| Formula | Symmetry | System | measured | Theory | Remark | Volume [Å³/atom] |
|---|---|---|---|---|---|---|
| Zr$_{3}$CdC$_{2}$ | P6$_{3}$/mmc | - | - | SOGGA | - | 16.1 |
| hexagonal La$_{2}$O$_{3}$ | - | - | La2O3 (Ia-3): volume = 18.62 Å³/atom (diffraction) | r2SCAN | - | 16.4 |
| CTe$_{2}$ | R$\bar{3}$c | - | - | r2SCAN+rVV10 | - | 33.8 |
| CaScIrPt | Amm2 | - | - | PBEsol | - | 18.9 |
| ScGaSi2 | P-3m1 | - | - | PBEsol | - | 17.3 |
| Cu$_{2}$SrO$_{2}$ | I4$_{1}$/amd | +0.75% uniaxial strain along [110] | - | HSE06 | - | 14.9 |
| ScIrCoGe | F-43m | at 15 GPa | - | MS-B86bl | - | 13.4 |
| scheelite-type BaWO4 | I41/a | - | - | PBEsol | - | 16.6 |
| Sr4CrFeO6 | C2/m | +1.6% uniaxial strain along [001] | - | vdW-DF2 | doubtful | 15.7 |
| Mn$_{2}$EuLaO$_{6}$ | P4/mmm | - | - | PBEsol | - | 11.1 |
| Ga$_{3}$Pd$_{2}$ | P6$_{3}$/mmc | - | - | rMS-RPBEl | - | 17.1 |
| AlLi$_{2}$BSe$_{4}$ | I$\bar{4}$ | - | - | r2SCAN0 | - | 20.2 |
| AuNi$_{3}$C | Pm$\bar{3}$m | - | - | r2SCAN | - | 11.1 |
| LiMgLa2Ru2Si4 | C222 | +1.5% biaxial strain in the (001) plane | - | SevenNet-l3i5 (machine-learned potential) | - | 18.5 |
| MgCu2TiTe4 | I-42m | - | - | WC | - | 28.1 |
| B19 RhMo | - | -1.2% uniaxial strain along [100] | - | PET-MAD-S 1.6 (machine-learned potential) | - | 14.4 |
| Sc$_{3}$LaAs$_{4}$Se$_{4}$ | Pm | +1.5% biaxial strain in the (010) plane | - | N12 | - | 20.6 |
| Br$_{3}$F | Cmc2$_{1}$ | at 2 GPa | - | r2SCAN+D3(BJ) | - | 24.2 |
| Ru5Ni3 | Im-3m | - | - | r2SCAN | - | 12.7 |
| Ga2AlN3 | Cm | Cm order with 44% unlike pairs | - | MACE-MPA-0 (machine-learned potential) | - | 11.4 |
| GeBi$_{2}$Sb$_{2}$Te$_{7}$ | P$\bar{3}$m1 | - | - | LDA | - | 31.0 |
| ordered LaFeSi$_{0.5}$Ge$_{1.5}$ | P$\bar{1}$ | - | - | PBEsol | - | 18.5 |
| Ni$_{2}$PdLu$_{3}$ | P4/mmm | - | - | r2SCAN | - | 18.3 |
| Al$_{3}$Ni$_{2}$ | I4/mmm | - | - | r2SCAN | - | 12.5 |
| GaCoCrRu | F$\bar{4}$3m | - | - | PBEsol | - | 12.2 |
| RuSn2 | I4/mcm | - | volume = 19.37 Å³/atom (diffraction) | vdW-DF-cx | - | 19.3 |
| Ag4In2SnSb | Pm | - | - | r2SCAN | - | 22.3 |
| VTaS$_{5}$ | P$\bar{1}$ | - | - | PBEsol | - | 18.3 |
| Nb$_{2}$Se$_{5}$ | Pmmn | - | - | r2SCAN+D3(BJ) | - | 31.9 |
| Sn$_{4}$Si$_{7}$C | Pm | -1% biaxial strain in the (010) plane | - | PET-OMAD-S (machine-learned potential) | - | 21.7 |
| Sn$_{4}$Pd | Ccce | +3% biaxial strain in the (001) plane | unstrained Sn4Pd (Ccce): volume = 23.55 Å³/atom (diffraction) | PBEsol | - | 24.0 |
| Cu$_{7}$Cr | Fm$\bar{3}$m | - | - | PBEsol | - | 11.7 |